DFT results

Q: What does DFT-PBE give for Sr6NiGaSn (Immm)?
A: The formation energy from the elements is -0.26 eV atom⁻¹.

Task: estimate the HSEsol result for Bi2IBr (C2/m).
Answer: net magnetic moment μ 0.00 μB/atom

Task: estimate the DFT-PBE result for K3Pt4Sn4 (I-43m).
Answer: V/N 26.4 Å³ per atom

In experiments on KCo2Se2 (I4/mmm), the ordered moment is 0.6 μB (for Co, give or take 0.1, at 3.5 K, by neutron diffraction, on a powder).
Q: What does DFT (r2SCAN) give for KCo2Se2 (I4/mmm) (remark: the magnetic order is undecided)?
A: The maximum local magnetic moment is 2.22 μB, the magnetization is 0.00 T, the abs((N_↑ − N_↓)/(N_↑ + N_↓)) at E_F is 0.0 % and the energy change from FM to the most stable non-FM ordering is -2 meV per magnetic atom.

Task: estimate the r²SCAN+U result for Tl5Ni2Cl9 (C2/m).
Answer: formation energy from the elements -1.08 eV atom⁻¹

Task: estimate the DFT (r2SCAN) result for phenakite-type Be2GeO4.
Answer: formation energy from the elements -2.49 eV atom⁻¹

Q: What does DFT (r2SCAN) give for Co3RhN (Pm-3m)?
A: The formation energy from the elements is 0.06 eV atom⁻¹.

Q: What does DFT (r2SCAN) give for LaTh6Au3 (P63mc)?
A: The formation energy from the elements is -0.40 eV atom⁻¹.

Task: estimate the DFT (r2SCAN) result for SiHTe (P64).
Answer: density 2.68 g/cm3 and cohesive energy (E_coh) 3.12 eV atom⁻¹

Task: estimate the DFT-PBE result for BaU2Te6 (Amm2).
Answer: maximum local magnetic moment 2.28 μB, magnetization 0.17 T, abs((N_↑ − N_↓)/(N_↑ + N_↓)) at E_F 88 % and energy change from FM to the most stable non-FM ordering 1 meV per magnetic atom

Task: estimate the RPBE against the same mixture result for monoclinic Cu2SiS3 (Cc) (compare: mixture).
Answer: RPBE formation energy with respect to the mixture of competing phases 27 meV atom⁻¹

Task: estimate the DFT (r2SCAN) result for CsMo3Te6 (P-1).
Answer: formation energy from the elements -0.47 eV atom⁻¹

Q: What does r²SCAN+rVV10 give for KBeP (C2/m)?
A: The formation energy from the elements is -0.59 eV atom⁻¹.

Task: estimate the r²SCAN+rVV10 result for TlNiBr3 (P63/mmc).
Answer: formation energy from the elements -0.77 eV atom⁻¹

Task: estimate the DFT (r2SCAN) result for KMnN2 (Pnma).
Answer: V/N 14.9 Å³ per atom

Task: estimate the r²SCAN+rVV10 result for Cs3MnBr5 (I4/mcm) (remark: the magnetic order is undecided).
Answer: net magnetic moment μ 0.00 μB/atom

Q: What does DFT (r2SCAN) give for LaY2N3 (I4/mmm)?
A: The calculated VBM–CBM gap is 0.00 eV.

Task: estimate the DFT (r2SCAN) result for SrEu(HF2)2F2 (P4mm).
Answer: V/N 13.7 Å³ per atom

Task: estimate the r²SCAN+rVV10 result for TaO2Cl (Imm2).
Answer: V/N 16.8 Å³ per atom

Task: estimate the r²SCAN+U result for Mg2MnO3 (Cmc21).
Answer: calculated smallest direct gap 2.54 eV

Task: estimate the DFT-PBE result for TmNi4B4 (P42/n).
Answer: compression modulus 194 GPa

Task: estimate the DFT-PBEsol result for AgAu2RhO4 (C2/m).
Answer: V/N 13.8 Å³ per atom

Q: What does r²SCAN+rVV10 give for LiSrBi (Pnma)?
A: The V/N is 28.6 Å³ per atom.

Task: estimate the r²SCAN+rVV10 result for Hf3Se2S4 (C2/m).
Answer: formation energy from the elements -1.72 eV atom⁻¹

Task: estimate the DFT-PBE result for FeB-type ZrGe.
Answer: V/N 19.0 Å³ per atom

In the lab, YOF (R-3m) shows a volume of 13.10 Å³/atom (diffraction).
Task: estimate the DFT-PBE result for rhombohedral YOF.
Answer: V/N 13.4 Å³ per atom

Q: What does DFT (r2SCAN) give for Heusler Ru2TiGa (Fm-3m)?
A: The shear elastic modulus is 98.7 GPa and the Young's modulus of elasticity is 259 GPa.

Q: What does DFT (r2SCAN) give for Ba5Mn6C2P6 (Pm)?
A: The maximum local magnetic moment is 3.69 μB, the magnetization is 0.00 T, the abs((N_↑ − N_↓)/(N_↑ + N_↓)) at E_F is 1 % and the energy change from FM to the most stable non-FM ordering is -460 meV per magnetic atom.

Q: What does hybrid DFT (HSE06) give for Cu3SbS3 (R3c)?
A: The net magnetic moment μ is 0.00 μB/atom.

Q: What does DFT-PBE give for Li4SrAs2 (R-3m)?
A: The density is 3.25 g/cm3, the E_compound − E_competing phases is -13 meV atom⁻¹ and the cohesive energy (E_coh) is 2.87 eV atom⁻¹.

Q: What does r²SCAN+U give for Li2NiPdF6 (I4/mmm)?
A: The net magnetic moment μ is 0.00 μB/atom.

When MnTiO3 (pyrophanite, R-3) is measured, the formation enthalpy is -1350.7 kJ/mol, or -2.7998 eV/atom (298 K).
Task: estimate the r²SCAN+rVV10 result for MnTiO3 (R3c).
Answer: formation energy from the elements -2.84 eV atom⁻¹